First-principles data

Q: What does MACE-MPA-0+D3(BJ) (machine-learned potential) give for HfGeO4 in I4_1/amd?
A: The cell volume per atom is 11.7 Å3/atom.
In experiments on HfGeO4 (I41/a), the volume is 10.34 Å³/atom (diffraction).

Task: estimate the rSCAN result for WTi3Si4 in Pmm2.
Answer: electronic density of states near the Fermi level (within about 0.2 eV) 0.450 states/eV per atom

Task: estimate the PBEsol result for Mo3N2 in R-3m.
Answer: elastic stiffness c33 697.7 GPa, elastic stiffness c44 141.9 GPa, ν_VRH 0.300, polycrystalline longitudinal sound velocity 7.674 km s⁻¹, transverse elastic wave velocity in the polycrystal 4.102 km s⁻¹ and θD from the mean sound velocity 613.2 K

Q: What does MS1 give for BiAs3S6 in P2_1/m (remark: doubtful: it includes the strain energy of another functional's geometry)?
A: The ΔEf is -0.11 eV atom⁻¹.

Task: estimate the HSE06 result for Sr4SbTe2Cl in I4/mmm (+2.4% biaxial strain in the (100) plane, other dimensions held).
Answer: theoretical smallest valence-to-conduction band gap at the same k-point 1.924 eV

Task: estimate the vdW-DF-cx result for Au2Sn in P4/nmm (remark: doubtful: it includes the strain energy of another functional's geometry).
Answer: ΔEf -0.06 eV atom⁻¹

Task: estimate the PET-MAD-S 1.6 (machine-learned potential) result for CaSiF6 in R-3.
Answer: elastic stiffness c44 35.54 GPa, ν_VRH 0.011, polycrystalline longitudinal sound velocity 3.756 km s⁻¹, transverse elastic wave velocity in the polycrystal 2.641 km s⁻¹ and θD from the mean sound velocity 359.6 K

Task: estimate the r²SCAN result for ordered Ge0.75Si0.25 in Pmma.
Answer: wavenumber of the lowest-lying optical phonon at the Brillouin zone centre (negative if imaginary) 75.83 cm^-1

Q: What does r²SCAN give for BaPdZn2Si in I4mm?
A: The ΔEf is -0.44 eV atom⁻¹.

Q: What does HSE06 give for CaS in P6_3/mmc (-1% uniaxial deformation along [11-20])?
A: The theoretical smallest valence-to-conduction band gap at the same k-point is 3.884 eV.
In the lab, unstrained CaS (phase not stated) shows a smallest direct gap of 5.34 eV (2 K, at X).

Task: estimate the PBEsol result for Ga4BP4Sb in R3m (at 9 GPa).
Answer: cell volume per atom 18.1 Å3/atom

Task: estimate the PBEsol result for ordered CdS0.2Se0.8 in R3m.
Answer: θD from the mean sound velocity 188.5 K

Task: estimate the PBEsol result for SrYIr4 in F-43m.
Answer: incompressibility 192 GPa

Q: What does LDA give for Ta3Ru in Pm-3n (keeping the Mo3Ru lattice)?
A: The electronic density of states near the Fermi level (within about 0.2 eV) is 0.596 states/eV per atom.

Q: What does PBEsol give for TaSeS in P2/m (keeping the PtSeS lattice)?
A: The theoretical band gap is 0.00 eV.
In experiments on unstrained TaSeS (1T, P-3m1), the band gap is 0 eV (a metal, no gap).

Task: estimate the rVV10 result for Zr2SnAsTe2 in P-4m2.
Answer: incompressibility 80 GPa